Computed values

orthorhombic V3IrPd2 (Pmma, #51) was studied in DFT (PBE), where its maximum spin magnetic moment on a single atom equals 0.100 μB. orthorhombic CdZnAs4 (F222, #22) was studied in PET-OMat-S (machine-learned potential), where its bulk modulus B equals 37 GPa. K4CdP2 (R-3m) (-1.6% uniaxial strain along [11-20]) was studied in DFT (r2SCAN), where its volume per atom equals 35.8 Å³ per atom. trigonal NbMoSe2S2 (P3m1, #156) (uniaxial [1-100] strain of -1%) was studied in GFN1-xTB (tight binding), where its computed band-gap energy equals 0.00 eV. tetragonal Sr2ScNbO6 (P4/mmm, #123) was studied in WC, where its computed band-gap energy equals 0.73 eV. Within DFT (PBE), ZnSiN2 (R-3m) is found to have an electron effective mass of 0.43 m₀. Within PET-OMAD-S (machine-learned potential), Cu2ZnHfS4 (I-4) is found to have a formation energy of -0.81 eV atom⁻¹. monoclinic ZnCr2O2Se2 (Cm, #8) (ferromagnetic) was studied in DFT (PBEsol) (remark: doubtful: the gap is so narrow that the bands may be inverted), where its electron effective mass equals 0.56 m₀. cubic K2TaBiO6 (Fm-3m, #225) (cell parameters taken from K2TaNbO6) was studied in HSE06@PBE, where its computed band-gap energy equals 3.18 eV. rhombohedral Mg7SeTe6 (R-3m, #166) was studied in DFT (PBE), where its electron effective mass equals 0.22 m₀. Within PBE+D3(BJ), hexagonal W2MoSnS8 (P-6m2, #187) is found to have a mean density of states in a window of roughly ±0.4 eV centred on E_F of 0.081 states/eV per atom. Within DFT (LDA), orthorhombic Sn2F3I (Cmcm, #63) (uniaxial [100] strain of +1%) is found to have a volume per atom of 20.9 Å³ per atom. Measurements on unstrained Sn2F3I (Cmcm) find a volume of 22.97 Å³/atom (diffraction).